DFT results

crystal, space group, system, method, result, experiment
Cd2Sn2Sb3As, C2, interstitial H, "the study of a defect (r2SCAN+rVV10, against HSE06's band edges)", defect formation energy at mid-gap under the most favorable growth conditions 1.30 eV, -
Co9Si4(001) surface, No. 140, -, the study of adsorption in BEEF-vdW (on RPBE's structures), Bayesian error estimate σ for the adsorption energy of hydrogen (BEEF-vdW) 0.08 eV; Bayesian error estimate σ for the adsorption energy of sulfur (BEEF-vdW) 0.15 eV; spread of the difference between the H* and S* binding energies across the BEEF-vdW ensemble 0.16 eV, -
inverse spinel Zn2SnO4, Imma, -, "r2SCAN, harmonic", "lowest Γ-point optical phonon frequency (r2SCAN, negative if imaginary) 77 cm-1; highest optical phonon frequency at the Gamma point calculated with r2SCAN without LO/TO splitting 648 cm-1; ω_min at cell-doubling q-points (r2SCAN, negative if imaginary) 68 cm-1; frequency of the leading phonon instability in r²SCAN (negative, 0 if no mode is unstable) 0 cm-1; maximum phonon wavenumber at the r2SCAN level 667 cm-1; mean phonon wavenumber at the r²SCAN level 337 cm-1", "Zn2SnO4 (inverse spinel, Fd-3m): highest zone-centre phonon 667 cm⁻¹ (ceramic, 300 K, Raman spectroscopy)"
Nb2Ni7(26-1) surface, No. 12, spin-paired calculation, r2SCAN, electron work function 4.29 eV, -
zinc-blende MgSe, -, -, "RPA on RPBE's orbitals, for r2SCAN's lowest face", surface energy in the random phase approximation 0.59 J/m^2, -
Ag2BiPd5(114) surface, No. 139, -, RPBE, RPBE ΔE_ads(*H) -0.418 eV; RPBE adsorption energy of CO -1.43 eV; RPBE adsorption energy difference ΔE_H − ΔE_CO 1.01 eV, -
SiSe, Cmc21, -, HSE06, calculated minimum direct energy gap 0.99 eV; calculated band gap including spin-orbit coupling 0.90 eV, -
Hf3Lu4O12(112) surface, No. 2, -, r2SCAN+rVV10, semilocal EA 1.77 eV; depth of the valence band maximum below the vacuum level in semilocal DFT 6.61 eV, -